Cu2Al9 (P21/c) by MN12-SX => calculated bandgap energy 0.00 eV
AgAlS₂ (P3m1), +1% strain along [11-20], no Poisson relaxation by r²SCAN => calculated bandgap energy 2.31 eV [measured: unstrained AgAlS2 (I-42d): band gap 3.13 eV (single crystal, room-temperature gap)]
Ge₂Si₂C (Imm2), biaxially strained by -1.2% in the (100) plane by TM => calculated bandgap energy 0.00 eV
LuSF (R-3m), strained +3.38% in shear between [0001] and [11-20] by DD-PBE0 => calculated bandgap energy 3.81 eV
CSe₂ (P4₂/mnm) by HSE06+D3(BJ) => calculated bandgap energy 2.86 eV
HgScAlSe₂Te₂ (C2) by PBE0-1/3 => calculated bandgap energy 2.70 eV
CaCdZnSe₃ (Imm2) by PBEsol+D3(BJ) => calculated bandgap energy 1.27 eV
TaP (I41md), -2% uniaxial strain along [001] by HSE06 => calculated bandgap energy 0.00 eV [measured: unstrained TaP (I41md): band gap 0 eV (metallic, no gap)]
TiRhCu4 (F-43m) by PBEsol => calculated bandgap energy 0.00 eV
YScIn₆ (P4/mmm) by HSE12s => calculated bandgap energy 0.00 eV
Kr (P6₃/mmc), uniaxial strain ε = +2% along [1-100] by r²SCAN => calculated bandgap energy 8.05 eV [measured: unstrained Kr (solid): band gap 11.6 eV (direct)]
RbCO (I4/mmm) by HSE03 => calculated bandgap energy 3.30 eV
MgPbSSe (P-6m2), biaxially strained by -0.8% in the (0001) plane by HSE06@PBE => calculated bandgap energy 1.06 eV
ScAgLi₂ (Fm-3m), fixed ScAgZn₂ cell by MS0 => calculated bandgap energy 0.00 eV
EuNi₂Ga (P6₃/mmc) by PBEsol+SOC => calculated bandgap energy 0.00 eV
COTe (R3m), at p = 0.5 GPa by r²SCAN+D3(BJ) => calculated bandgap energy 2.89 eV